{"formula": "TlUH2F8", "sg": "P-1, No. 2", "xc": "r2SCAN+rVV10", "local magnetic moment on U [μ_B]": 0.86}
{"formula": "Fe3NiP4", "sg": "Pm", "xc": "DFT-r2SCAN", "local magnetic moment on Ni [μ_B]": 0.14}
{"formula": "RbCrP2Se5S2", "sg": "C2", "xc": "DFT-HSE06", "calculated smallest direct gap [eV]": 2.70}
{"formula": "AgRuF7", "sg": "P2_1/c, No. 14", "xc": "r2SCAN+rVV10", "electron effective mass parallel to the layers [m_0]": 1.9, "electron DOS effective mass [m_0]": 8.2, "effective density of states for electrons at T = 300 K [per cm³]": 5.9e+20, "spacing of the two lowest conduction bands in the spin channel of the CBM [eV]": 0.00, "mh [m_0]": 2.5, "in-plane hole effective mass m*h,∥ [m_0]": 1.7}
{"formula": "Sc2Ni3Cu", "sg": "P63/mmc", "xc": "DFT-r2SCAN", "real relative permittivity (n² − k²) at 633 nm": -13, "imaginary permittivity ε″ at 633 nm": 27}
{"formula": "C3H3AgN2O3S", "sg": "P2_1/c, No. 14", "experimental value": "volume = 11.23 Å³/atom (298 K, diffraction)", "xc": "r2SCAN+rVV10", "volume per atom [Å³/atom]": 10.6}
{"formula": "rhombohedral cerium oxide fluoride", "xc": "r2SCAN+U", "in-plane (ab) electron effective mass [m_0]": 2.8}
{"formula": "La2Ru4Ge3P", "sg": "P4mm, No. 99", "xc": "DFT-r2SCAN", "average Bader charge of La [e]": 1.59, "average Bader charge of Ru [e]": -0.50, "average Bader charge of Ge [e]": -0.20, "average Bader charge of P [e]": -0.59}
{"formula": "KTiF4", "sg": "Pnma, No. 62", "xc": "r2SCAN+U", "B/G": 1.75, "longitudinal wave speed cL [km/s]": 4.66, "shear sound velocity [km/s]": 2.65, "Debye sound velocity vD [km/s]": 2.95, "Debye temp. [K]": 352, "lower limit of lattice thermal conductivity [W/(m·K)]": 0.89}
{"formula": "CsTl2(CO3)2", "sg": "P-1, No. 2", "xc": "DFT-r2SCAN", "Im ε_inter at ħω = 3 eV": 1.2, "Im ε_inter at ħω = 5 eV": 1.5}
{"formula": "CsFeUSe3", "sg": "Cmcm, No. 63", "xc": "r2SCAN+rVV10", "average Bader charge of Cs [e]": 0.80, "average Bader charge of Fe [e]": 0.69, "average Bader charge of U [e]": 1.84, "average Bader charge of Se [e]": -1.11}
{"formula": "Hg2SiF5", "sg": "Cm", "xc": "r2SCAN+rVV10", "bulk modulus B [GPa]": 23}
{"formula": "CeMoO4Br", "sg": "Pc, No. 7", "xc": "r2SCAN+U", "elastic constant C46 [GPa]": 0.1}
{"formula": "Ra3ZnNb2O9", "sg": "P-3m1, No. 164", "xc": "DFT-HSE06", "calculated VBM–CBM gap [eV]": 4.35}
{"formula": "La5PdIn4", "sg": "P4/mmm", "xc": "DFT-r2SCAN", "lanthanum 5d density of states at the Fermi energy per eV per lanthanum atom": 0.89, "lanthanum 4f density of states at the Fermi energy per eV per lanthanum atom": 0.098, "palladium 4d density of states at the Fermi energy per eV per palladium atom": 0.14, "indium 5s density of states at the Fermi energy per eV per indium atom": 0.041, "indium 5p density of states at the Fermi energy per eV per indium atom": 0.40}
{"formula": "TiAgAu", "sg": "P4/nmm, No. 129", "xc": "DFT-r2SCAN", "C_abs/V of a small sphere in water (400–700 nm) [μm²/μm³]": 15, "C_abs/V of a small sphere in water (700–1350 nm) [μm²/μm³]": 3.9}